Computed values

PBEsol predicts that orthorhombic MgSeTe2Zn2 (No. 71) has a mass density of 6.112 g/cm3, an average distance from each atom to its closest neighbor of 2.723 Å, a cell parameter a of 3.947 Å, a b-axis lattice constant of 5.521 Å, a lattice parameter c of 12.20 Å and a mean Zn-site bond distance (CN = 6) of 2.792 Å.

HSE06+D3 gives Kr (P63/mmc) a mass density of 2.503 g/cm3, an average distance from each atom to its closest neighbor of 4.283 Å, a cell parameter a of 4.283 Å, a lattice parameter c of 7.000 Å and a minimum nearest-neighbour distance for Kr of 4.283 Å. When Kr (P63/mmc) is measured, a = 4 Å (film, 26 K). When Kr (solid, Fm-3m) is measured, the density is 2823 kg/m³, or 2.823 g/cm³ (solid at the melting point).

PBEsol predicts that tetragonal Au4CeGaZn (No. 131) has a mass density of 13.74 g/cm3, an average distance from each atom to its closest neighbor of 2.753 Å, a cell parameter a of 6.946 Å and a lattice parameter c of 5.327 Å.

r²SCAN predicts that rhombohedral AsIn7P2Sb4 (No. 160) has a mass density of 5.380 g/cm3, an average distance from each atom to its closest neighbor of 2.687 Å, a cell parameter a of 4.462 Å, a lattice parameter c of 76.66 Å and a mean In-site bond distance (CN = 4) of 2.737 Å.